MACE-MPA-0 (machine-learned potential) gives LaPd2Ga in P63/mmc a softest optical mode frequency at q = 0 (negative if unstable) of 49.27 cm^-1. BEEF-vdW predicts that LaV2CoIr in Cmcm (on the lattice of LaTi2CoIr) has a DOS within ~0.2 eV of E<sub>F</sub> of 0.869 states/eV per atom. GGA-PBEsol gives ScSnIO<sub>6</sub> in No. 149 (under biaxial strain of +2.4% in the (0001) plane) (remark: without LO-TO splitting) a maximum zone-center phonon frequency (no LO-TO splitting) of 594 cm^-1. r2SCAN+rVV10 gives ordered MgMnSi<sub>0.5</sub>Ge<sub>0.5</sub> in No. 74 (remark: not the ground state) an average volume per atom of 16.8 Å³/atom. GGA-PBEsol gives GaAl<sub>2</sub>B<sub>2</sub>N<sub>5</sub> in No. 160 an incompressibility of 237 GPa. GGA-PBEsol predicts that Li2GeSSe2 in Imm2 has an average volume per atom of 21.8 Å³/atom. HSE06 hybrid DFT predicts that CaMo<sub>2</sub>O<sub>4</sub> in No. 141 has an average volume per atom of 12.1 Å³/atom. HSE06+BSE gives 4H-SiC in No. 186 an index of refraction at 589 nm (excitons included) of 2.659. In the lab, it shows a refractive index of 2.698 (4H, at 498 nm). GGA-PBEsol predicts that Sr<sub>2</sub>PtRh<sub>3</sub> in No. 166 has an average volume per atom of 18.6 Å³/atom. PBEsol+DMFT gives TaMoInC in No. 187 a maximum long-time d-shell magnetic moment in the paramagnetic phase of 0.095 Bohr magnetons, a maximum instantaneous local moment of a d shell of 1.758 Bohr magnetons and a quasiparticle mass enhancement of 1.074. GGA-PBEsol predicts that Zr3C2 in P-3m1 (+0.75% biaxial strain in the (11-20) plane) has an average volume per atom of 15.4 Å³/atom. r2SCAN+D3(BJ) predicts that BaSrBiF in P4/nmm (remark: doubtful) has a CBM effective mass of 1.15 mₑ. r2SCAN meta-GGA gives VNi<sub>5</sub> in No. 12 (under uniaxial strain of +1.5% in the [001] direction, other dimensions fixed) a softest optical mode frequency at q = 0 (negative if unstable) of 177.4 cm^-1. PET-OMat-S (machine-learned potential) gives LiHSe in No. 9 an average volume per atom of 18.6 Å³/atom. rVV10 predicts that ZrHf<sub>2</sub>Se<sub>4</sub>Te<sub>2</sub> in No. 156 has a DOS within ~0.2 eV of E<sub>F</sub> of 0.221 states/eV per atom, a shear modulus (VRH average) of 20.39 GPa, a Hill Young's modulus E<sub>H</sub> of 50.50 GPa, a c<sub>11</sub> of 88.80 GPa, a c<sub>12</sub> of 18.76 GPa and a c<sub>13</sub> of 12.60 GPa. r2SCAN meta-GGA predicts that SrPt<sub>3</sub>P in No. 107 has a ρλ along the c-axis of 10.31 10⁻¹⁶ Ω m². PET-MAD-S 1.6 (machine-learned potential) gives WO<sub>3</sub> in No. 113 an average volume per atom of 13.9 Å³/atom. When WO3 (P21/c) is measured, the volume is 13.22 Å³/atom (diffraction). GGA-PBEsol predicts that ZnSnSe in P3m1 (remark: without LO-TO splitting) has a maximum zone-center phonon frequency (no LO-TO splitting) of 158 cm^-1. r2SCAN meta-GGA predicts that Cd4STe3 in P3m1 has a softest optical mode frequency at q = 0 (negative if unstable) of 23.86 cm^-1. DFT-LDA predicts that AgBaOH in P4/nmm (remark: doubtful: it includes the strain energy of another functional's geometry) has an enthalpy of formation of -1.30 eV per atom. HSE06 hybrid DFT predicts that Cr<sub>2</sub>Pt<sub>4</sub>NiPd in No. 139 has an average volume per atom of 14.4 Å³/atom. GGA-PBEsol predicts that InSn<sub>2</sub>Te<sub>3</sub> in No. 164 has an a-axis lattice constant of 4.416 angstrom, a c-axis length of 10.80 angstrom, a ρ<sub>calc</sub> of 6.689 g/cm3 and an average nearest-neighbour interatomic distance of 3.117 angstrom. GGA-PBEsol gives chalcopyrite CdSnSb<sub>2</sub> (under biaxial strain of -1.2% in the (100) plane) an energy relative to the unstrained structure of 1.750 meV atom⁻¹ and an average in-plane stress (tensile positive) of -0.678 GPa. mBJ gives MgSc<sub>2</sub>SeS<sub>2</sub>Te in No. 1 (remark: doubtful) a hole effective mass (harmonic mean over directions) of 2.406 mₑ. HSE03 gives YAgNiGe<sub>2</sub> in No. 119 a theoretical band gap E<sub>g</sub> of 0.00 eV. r2SCAN meta-GGA gives Ga<sub>3</sub>B<sub>2</sub>Sb<sub>5</sub> in No. 160 an enthalpy of formation of 0.14 eV per atom. GGA-PBEsol predicts that cubic perovskite BaSiO<sub>3</sub> has a softest optical mode frequency at q = 0 (negative if unstable) of 126.9 cm^-1. MACE-MPA-0 (machine-learned potential) gives ZrCo<sub>2</sub>P<sub>2</sub> in No. 164 (at 3 gigapascals) an average volume per atom of 13.8 Å³/atom. SevenNet-l3i5 (machine-learned potential) predicts that Zn<sub>2</sub>Y<sub>6</sub>Ga<sub>3</sub>Si in No. 107 has an incompressibility of 65 GPa. HSE06 hybrid DFT predicts that GaAlIn2As2PSb in Pm has a hole effective mass (harmonic mean over directions) of 0.118 mₑ and an E<sub>mix</sub> (ref. GaAl<sub>3</sub>As<sub>2</sub>PSb and GaIn<sub>3</sub>As<sub>2</sub>PSb, both Pm) of -7.624 meV atom⁻¹. PET-MAD-S 1.6 (machine-learned potential) gives Ba<sub>4</sub>Zn<sub>5</sub>Bi in No. 12 a Debye temperature (elastic) of 146.6 K. OFR2 gives Y3ZnGa3Ge2 in P-62m a DOS within ~0.2 eV of E<sub>F</sub> of 0.339 states/eV per atom.